DFT results

Mn2CoAl in F-43m, +3% biaxial strain in the (110) plane, other dimensions held; rev-vdW-DF2; net spin moment: 1.89 μB per atom [observed: unstrained Mn2CoAl (F-43m): saturation moment per atom = 0.4825 μB (polycrystal, spontaneous magnetisation from isotherms at 2 K up to 10 T)]
niobium vanadium fluoride (NbVF6) in I4/mmm, biaxially strained by +3% in the (001) plane; WC; net spin moment: 0.00 μB per atom
Ba-Co-Ir-Cu compound Ba2Co3IrCu2 in Pm; HSE; net spin moment: 0.76 μB per atom
gold cobalt phosphide (AuCoP) in F-43m; r2SCAN+rVV10; net spin moment: 0.52 μB per atom
strontium ruthenium aluminum oxide (Sr2RuAlO6) in Fm-3m, biaxially strained by +1% in the (001) plane; LDA (remark: not the ground state); net spin moment: 0.17 μB per atom
Mn2AlB2 MAB phase in Cmmm; r²SCAN; net spin moment: 0.19 μB per atom
EuAg2Zn2 in I4/mmm, on the lattice of CaAg2Zn2; PBEsol+U; net spin moment: 1.45 μB per atom
manganese hafnium nitride (MnHfN2) in P3m1, lattice fixed to that of ZnHfN2; LDA+SOC; net spin moment: 0.86 μB per atom
Re3MoSe2Te6 in P3m1; LDA+SOC; net spin moment: 0.02 μB per atom
lead nickel tin oxide (PbNi2Sn2O7) in I4/mmm; HSE (remark: not the ground state); net spin moment: 0.33 μB per atom
Mn-Co-In compound Mn2Co3In in Cmmm; r²SCAN; net spin moment: 1.79 μB per atom
L12 TiCo3, +1.5% biaxial strain parallel to (001), zero out-of-plane strain; GGA-PBEsol; net spin moment: 0.66 μB per atom
V2Se3Te in P-6m2, lattice fixed to that of Mo2Se3Te; SCAN+rVV10; net spin moment: 0.34 μB per atom
MnPt in Pmma; WC; net spin moment: 0.00 μB per atom
Hf2VSSe5 in P3m1, on the lattice of Hf2SnSSe5; HSE; net spin moment: 0.11 μB per atom
Sc-Mn-Ni compound ScMnNi4 in F-43m; LDA (VWN); net spin moment: 0.87 μB per atom
TiAu2 in I4/mmm; LDA; net spin moment: 0.00 μB per atom
manganese telluride (MnTe) in Cmc2_1; HSE; net spin moment: 0.00 μB per atom
rubidium manganese iodide (Rb2MnI4) in I4/mmm, biaxially strained by -2.25% in the (001) plane; optB86b-vdW+U; net spin moment: 0.00 μB per atom
Y-Ti-In-Ga compound YTiInGa in F-43m; rev-vdW-DF2 (remark: not the ground state); net spin moment: 0.26 μB per atom
thallium vanadium fluoride (Tl2VF6) in Fm-3m, ε_[111] = +0.8%, uniaxial; GGA-PBEsol; net spin moment: 0.11 μB per atom
Ni-Au-Ag compound NiAuAg2 in R3m; r²SCAN; net spin moment: 0.21 μB per atom
chromium nitride (Cr3N) in P-6m2; GGA-PBEsol; net spin moment: 0.11 μB per atom
strontium copper bromide (SrCuBr4) in I4/mcm; PBEsol+SOC; net spin moment: 0.11 μB per atom
MoSi5Sn6 in P3m1; WC; net spin moment: 0.17 μB per atom
Fe2CoNi in F222; optB86b-vdW; net spin moment: 1.80 μB per atom
Rh2Co3Ni in C2/m, +2% uniaxial strain along [001]; GGA-PBEsol; net spin moment: 1.08 μB per atom
Mg-Ru-Pt-Cu compound Mg2RuPtCu4 in I4/mmm; PBEsol+SOC; net spin moment: 0.04 μB per atom
cobalt platinum nitride (Co3PtN) in Pm-3m, biaxially strained by +1% in the (001) plane; vdW-DF-cx; net spin moment: 1.00 μB per atom
francium rhodium fluoride (FrRhF6) in R-3; rev-vdW-DF2; net spin moment: 0.25 μB per atom
Ni-Pd compound Ni2Pd7 in Fmmm; HSE; net spin moment: 0.51 μB per atom
MnRuP4 in P2/m; LDA; net spin moment: 0.16 μB per atom